HfZrI$_{4}$Cl$_{4}$ (P2, #3), cell parameters taken from HfZrBr$_{4}$Cl$_{4}$ by PBE0 => calculated band-gap energy 3.1 eV
HfSi$_{3}$O$_{8}$ (R3m, #160) by DFT-PBEsol => mean atomic volume 20 Å³ per atom
Sn$_{2}$Si$_{6}$C$_{5}$Ge$_{3}$ (P3m1, #156) by GFN1-xTB (tight binding) => mean atomic volume 15 Å³ per atom
CaMnO$_{3}$ (Pnma, #62) by DFT-PBE (remark: not the ground state) => calculated band-gap energy 0.6 eV [measured: band gap = 1.55 eV (onset of optical conductivity)]
In$_{8}$Te$_{2}$Se$_{3}$S$_{3}$ (P3m1, #156), +0.8% strain applied along the [1-100] axis by PET-MAD-S 1.6+D3(BJ) (machine-learned potential) => mean atomic volume 30 Å³ per atom
SrCaHf$_{2}$O$_{6}$ (P4/mmm, #123), cell parameters taken from SrCaPb$_{2}$O$_{6}$ by revTPSS => calculated band-gap energy 3.6 eV
PbZrO$_{3}$ (Amm2, #38), -0.8% biaxial strain parallel to (010) by DFT-r2SCAN => m$_{e}$* 0.35 mₑ
ordered Zr$_{0.25}$Ti$_{0.75}$Si (Pm, #6), -1.2% strain applied along the [100] axis by PET-OMAD-S (machine-learned potential) => E(ε) − E(0) 1.863 meV atom⁻¹, uniaxial tensile stress (negative in compression) -3.288 GPa
Si$_{8}$C$_{7}$Ge (Pm, #6) by DFT-PBE => minimum first-shell distance around C 1.870 Å, longest C–X distance (X = first-shell neighbor) 1.990 Å
In$_{2}$AlAs$_{3}$ (P3m1, #156), cell parameters taken from In$_{2}$AlSb$_{3}$ by MACE-MPA-0+D3(BJ) (machine-learned potential) (remark: without LO-TO splitting) => top zone-centre optical mode 268 cm-1
In$_{2}$GaAlO$_{6}$ (R3, #146) by PBE+D3(BJ) (remark: doubtful: it includes the strain energy of another functional's geometry) => heat of formation -2.0 eV atom⁻¹
YAl2P (P6222) by DFT-PBE => heat of formation -0.3 eV atom⁻¹
InVO4 (I41/a), on the lattice of YVO4 by DFT-HSE06 => calculated band-gap energy 3.0 eV
MgCu2-type ZrZn$_{2}$ by MACE-MPA-0 (machine-learned potential) => mean atomic volume 17 Å³ per atom [measured: volume = 16.86 Å³/atom (diffraction)]
Sr$_{2}$MnCoO$_{6}$ (P4/mmm, #123) by DFT-PBEsol => density of states within about 0.2 eV of the Fermi energy 0.564 states/eV per atom, spin polarization around the Fermi energy 11.27 %, maximum spin magnetic moment on a single atom 2.282 Bohr magnetons
La$_{2}$V$_{2}$O$_{9}$ (C2/m, #12), at a pressure of 10 GPa by DFT-r2SCAN => density of states within about 0.4 eV of the Fermi energy 0.079 states/eV per atom
Na$_{2}$Al$_{2}$SiGe (P4mm, #99) by revPBE (remark: doubtful: it includes the strain energy of another functional's geometry) => heat of formation -0.2 eV atom⁻¹
Ta$_{2}$WMoSe$_{8}$ (Pmm2, #25), +2.4% biaxial strain parallel to (010) by PBE+D3(BJ) (remark: doubtful) => density of states within about 0.4 eV of the Fermi energy 0.464 states/eV per atom
NbCo2Ge (Fm-3m), at 8 GPa by DFT-r2SCAN => total magnetic moment per atom 0.7 Bohr magnetons per atom
ordered CGe$_{0.5}$Si$_{0.5}$ (C2/m, #12) by vdW-DF-cx => mean atomic volume 12 Å³ per atom
In$_{4}$AlBN$_{6}$ (P3m1, #156) by DFT-PBEsol => ρ$_{calc}$ 6.131 g/cm³, mean distance to the closest neighbouring atom 1.949 Å, cell parameter a 3.361 Å, length of lattice vector c 16.09 Å, ⟨d⟩ from the In site to its 4 NNs 2.119 Å
L10 NiFe (P4/mmm) by DFT (LDA) => density of states within about 0.2 eV of the Fermi energy 0.595 states/eV per atom, ⟨v$_{F}$⟩ 4.863 10⁵ m/s, spin polarization around the Fermi energy -39.98 %, maximum spin magnetic moment on a single atom 2.666 Bohr magnetons [measured: Fe0.5Ni0.5 (alloy, Fm-3m): ordered moment = 2.54 μB (single crystal, for Fe, 300 K, disordered, neutron scattering)]
ordered ZnSe$_{0.5}$Te$_{0.5}$ (P3m1, #156) by RPBE => hole conductivity effective mass (directional harmonic mean) 0.207 mₑ, Voigt–Reuss–Hill shear modulus 22.46 GPa, isotropic Young's modulus in the Voigt–Reuss–Hill (VRH) scheme 57.34 GPa, single-crystal elastic constant C11 74.30 GPa, single-crystal elastic constant C12 30.12 GPa
Pb$_{4}$Zr$_{2}$Sb$_{2}$O$_{13}$ (Imm2, #44), under uniaxial strain of -3.6% in the [100] direction, other dimensions fixed by PBE0@PBE => calculated direct band gap 4.084 eV
SnSSe, 2D sheet by DFT-PBEsol (remark: doubtful) => electron affinity χ 5.4 eV
RuSe$_{2}$ (Pa-3, #205) by SevenNet-l3i5 (machine-learned potential) => minimum optical phonon frequency ω$_{min}$ at the Γ point (imaginary modes negative) 83.36 cm-1
Cd3SSeTe (P3m1) by LDA (VWN) => calculated band-gap energy 0.0 eV
SrCaTi2O6 (Fm-3m) by rSCAN => calculated direct band gap 2.282 eV
TiNbCu$_{2}$ (Pmm2, #25) by optB86b-vdW => calculated band-gap energy 0.0 eV
In$_{3}$P$_{2}$As (Cm, #8), Cm-ordered, unlike-pair fraction 39% by PBEsol+D3 => mean atomic volume 26 Å³ per atom
ScVNb$_{2}$O$_{8}$ (C222, #21), cell parameters taken from ScAlNb$_{2}$O$_{8}$ by WC => total magnetic moment per atom 0.1 Bohr magnetons per atom
MnFePdNi5 (Amm2), +3% biaxial strain in the (001) plane, other dimensions held by DFT-PBE => density of states within about 0.2 eV of the Fermi energy 0.735 states/eV per atom, spin polarization around the Fermi energy -50.54 %, maximum spin magnetic moment on a single atom 3.560 Bohr magnetons, E(ε) − E(0) 24.00 meV atom⁻¹, mean biaxial stress (tension positive) 9.915 GPa